With r²SCAN, we obtain for B20-type manganese monogermanide an incompressibility of 78 GPa. When MnGe (P213) is measured, the bulk modulus is 106 GPa (cubic B20, powder, neutron diffraction under pressure). Calculations on GaNbPt6 in P4/mmm with r²SCAN yield an incompressibility of 249 GPa.